Formula  Symmetry  System  Method  Result  experiment
tetragonal GeTa  No. 109  -  r²SCAN  ρ 11.83 g/cm^3; average distance from each atom to its closest neighbor 2.611 angstrom; a 3.456 angstrom; lattice constant c 11.92 angstrom; mean Ge-site bond distance (CN = 6) 2.637 angstrom  -
Ni2Ga2Sn  P-3m1  -  r²SCAN  ρ 8.219 g/cm^3; average distance from each atom to its closest neighbor 2.408 angstrom; a 4.247 angstrom; lattice constant c 4.858 angstrom; mean Sn-site bond distance (CN = 6) 2.552 angstrom  -
monoclinic Ge3S8Sn  No. 12  -  r2SCAN+D3(BJ)  ρ 3.993 g/cm^3; average distance from each atom to its closest neighbor 2.427 angstrom; a 24.34 angstrom; lattice constant b 3.471 angstrom; lattice constant c 6.023 angstrom; interaxial angle β in the conventional cell 104.2 °  -
ZnNiP  P4/nmm  -  r²SCAN  ρ 6.595 g/cm^3; average distance from each atom to its closest neighbor 2.328 angstrom; a 3.808 angstrom; lattice constant c 5.383 angstrom; mean Zn-site bond distance (CN = 9) 2.610 angstrom  -
TiCoCuAl  Pmmm  -  r²SCAN  ρ 6.403 g/cm^3; average distance from each atom to its closest neighbor 2.507 angstrom; a 2.935 angstrom; lattice constant b 4.065 angstrom; lattice constant c 4.288 angstrom; mean Cu-site bond distance (CN = 14) 2.722 angstrom  -
monoclinic Ag4Br2Cl3I3  No. 8  -  r2SCAN+D3(BJ)  ρ 5.210 g/cm^3; average distance from each atom to its closest neighbor 2.598 angstrom; a 14.32 angstrom; lattice constant b 7.489 angstrom; lattice constant c 7.472 angstrom; interaxial angle β in the conventional cell 120.9 °  -
monoclinic Li2SSe3SiSr  No. 8  -  r²SCAN  ρ 3.612 g/cm^3; average distance from each atom to its closest neighbor 2.403 angstrom; a 8.017 angstrom; lattice constant b 9.642 angstrom; lattice constant c 6.157 angstrom; interaxial angle β in the conventional cell 129.7 °  -
monoclinic BGaP4Y2  No. 6  -  r²SCAN  ρ 4.080 g/cm^3; average distance from each atom to its closest neighbor 2.255 angstrom; a 4.275 angstrom; lattice constant b 3.907 angstrom; lattice constant c 9.314 angstrom; interaxial angle β in the conventional cell 90.40 °  -
orthorhombic Ga2La2Sc  No. 71  -  r²SCAN  ρ 5.646 g/cm^3; average distance from each atom to its closest neighbor 3.002 angstrom; a 4.555 angstrom; lattice constant b 6.639 angstrom; lattice constant c 8.991 angstrom; mean Ga-site bond distance (CN = 3) 2.975 angstrom  -
triclinic Hg2S2Se2Si  No. 1  -  r²SCAN  ρ 6.182 g/cm^3; average distance from each atom to its closest neighbor 2.312 angstrom; a 5.564 angstrom; lattice constant b 5.610 angstrom; lattice constant c 6.794 angstrom; ⟨d_NN⟩ for S 2.133 angstrom  -
monoclinic CuMgZn  No. 6  -  GGA-PBEsol  ρ 5.786 g/cm^3; average distance from each atom to its closest neighbor 2.574 angstrom; a 4.397 angstrom; lattice constant b 3.052 angstrom; lattice constant c 6.871 angstrom; interaxial angle β in the conventional cell 107.5 °  -
hexagonal CuIn3IrTi3  No. 174  -  r²SCAN  ρ 8.790 g/cm^3; average distance from each atom to its closest neighbor 2.684 angstrom; a 7.264 angstrom; lattice constant c 3.075 angstrom; mean Cu-site bond distance (CN = 11) 2.804 angstrom  -
hexagonal Rh3W  No. 194  -  r²SCAN  ρ 14.56 g/cm^3; average distance from each atom to its closest neighbor 2.682 angstrom; a 5.466 angstrom; lattice constant c 4.341 angstrom; mean Rh-site bond distance (CN = 12) 2.708 angstrom  a = 5.453, c = 4.35 Å (diffraction)
orthorhombic AsIn3P2  No. 21  -  HSE  ρ 5.010 g/cm^3; average distance from each atom to its closest neighbor 2.573 angstrom; a 5.969 angstrom; lattice constant b 17.91 angstrom; lattice constant c 5.971 angstrom; mean nearest-neighbour (NN) distance of indium for a coordination number of 4 2.585 angstrom  -
Cd4MgSe2Te3  Imm2  -  HSE  ρ 5.206 g/cm^3; average distance from each atom to its closest neighbor 2.743 angstrom; a 4.516 angstrom; lattice constant b 4.517 angstrom; lattice constant c 31.73 angstrom; mean Mg-site bond distance (CN = 4) 2.785 angstrom  -
TaIn2F8  C2/m  -  r2SCAN+rVV10  ρ 5.447 g/cm^3; average distance from each atom to its closest neighbor 1.955 angstrom; a 13.89 angstrom; lattice constant b 5.018 angstrom; mean In-site bond distance (CN = 4) 2.396 angstrom  -
tetragonal AgF8ScSr2  No. 139  -  r²SCAN  ρ 4.610 g/cm^3; average distance from each atom to its closest neighbor 2.259 angstrom; a 5.662 angstrom; lattice constant c 10.79 angstrom; mean Sc-site bond distance (CN = 8) 2.178 angstrom  -
rhombohedral La2O3  No. 167  -  r²SCAN  ρ 6.160 g/cm^3; average distance from each atom to its closest neighbor 2.398 angstrom; a 6.244 angstrom; lattice constant c 15.61 angstrom; minimum La–neighbor distance d_min 2.398 angstrom  La2O3 (hexagonal, P-3m1): density = 6.51 g/cm³ (X-ray)
cubic RuTeTi  No. 216  -  r²SCAN  ρ 8.082 g/cm^3; average distance from each atom to its closest neighbor 2.643 angstrom; a 6.103 angstrom; mean Ru-site bond distance (CN = 8) 2.643 angstrom  -
YLiAu4  R3m  -  r²SCAN  ρ 13.40 g/cm^3; average distance from each atom to its closest neighbor 2.734 angstrom; a 5.533 angstrom; lattice constant c 12.39 angstrom; mean Li-site bond distance (CN = 6) 2.611 angstrom  -
orthorhombic Hg3Te4Zn  No. 38  -  r²SCAN  ρ 7.258 g/cm^3; average distance from each atom to its closest neighbor 2.752 angstrom; a 4.558 angstrom; lattice constant b 9.137 angstrom; lattice constant c 12.94 angstrom; mean nearest-neighbour (NN) distance of mercury for a coordination number of 4 2.833 angstrom  -
rhombohedral B2LuO6Sc  No. 148  -  r²SCAN  ρ 5.243 g/cm^3; average distance from each atom to its closest neighbor 1.541 angstrom; a 4.851 angstrom; lattice constant c 15.74 angstrom; mean nearest-neighbour (NN) distance of lutetium for a coordination number of 6 2.245 angstrom; mean nearest-neighbour (NN) distance of scandium for a coordination number of 6 2.126 angstrom  -
monoclinic Au2BaSe2SnTe2  No. 5  -  HSE  ρ 6.658 g/cm^3; average distance from each atom to its closest neighbor 2.628 angstrom; a 11.07 angstrom; lattice constant c 7.095 angstrom; interaxial angle β in the conventional cell 128.6 °; mean Te-site bond distance (CN = 2) 2.678 angstrom  -
orthorhombic C2TiW  No. 38  -  r²SCAN  ρ 10.06 g/cm^3; average distance from each atom to its closest neighbor 2.163 angstrom; a 2.950 angstrom; lattice constant b 5.565 angstrom; lattice constant c 10.29 angstrom; mean Ti-site bond distance (CN = 6) 2.219 angstrom  -
tetragonal P2Rh2Sr  No. 139  -  GGA-PBEsol  ρ 6.613 g/cm^3; average distance from each atom to its closest neighbor 2.514 angstrom; a 3.909 angstrom; lattice constant c 11.68 angstrom; mean Sr-site bond distance (CN = 20) 3.471 angstrom  a = 3.937, c = 11.715 Å (single crystal, 297.9 K, single-crystal X-ray diffraction)
Ta2NbPt  Fm-3m  -  r²SCAN  ρ 15.85 g/cm^3; average distance from each atom to its closest neighbor 2.807 angstrom; a 6.482 angstrom; mean Pt-site bond distance (CN = 8) 2.807 angstrom  -
monoclinic Au4CsI2Rb5  No. 5  -  HSE  ρ 4.533 g/cm^3; average distance from each atom to its closest neighbor 3.610 angstrom; a 8.956 angstrom; lattice constant b 15.53 angstrom; lattice constant c 8.954 angstrom; interaxial angle β in the conventional cell 109.5 °  -
SbAlSe3  R3m  -  HSE06+D3  ρ 5.352 g/cm^3; average distance from each atom to its closest neighbor 2.629 angstrom; a 3.814 angstrom; lattice constant c 28.49 angstrom; mean Sb-site bond distance (CN = 6) 2.853 angstrom  -
cubic AuHfPd4  No. 216  -  r²SCAN  ρ 13.53 g/cm^3; average distance from each atom to its closest neighbor 2.737 angstrom; a 7.327 angstrom; mean Pd-site bond distance (CN = 6) 2.591 angstrom  -
cubic IrPS  No. 198  +3.6% uniaxial strain along [001]  HSE  ρ 9.217 g/cm^3; average distance from each atom to its closest neighbor 2.231 angstrom; min. P–1NN distance 2.177 angstrom; largest P–ligand distance in the first coordination shell 2.385 angstrom; average Poisson strain -0.468 %  unstrained IrPS (pyrite type): density = 9.4 g/cm³ (298 K, X-ray density)
hexagonal LiMgP  No. 186  -  r²SCAN  ρ 1.921 g/cm^3; average distance from each atom to its closest neighbor 2.543 angstrom; a 4.179 angstrom; lattice constant c 7.111 angstrom; mean Mg-site bond distance (CN = 10) 2.837 angstrom  -
monoclinic GaInMg4N8P2  No. 6  -  r²SCAN  ρ 4.131 g/cm^3; average distance from each atom to its closest neighbor 1.797 angstrom; a 5.150 angstrom; lattice constant b 6.295 angstrom; lattice constant c 5.651 angstrom; interaxial angle β in the conventional cell 90.11 °  -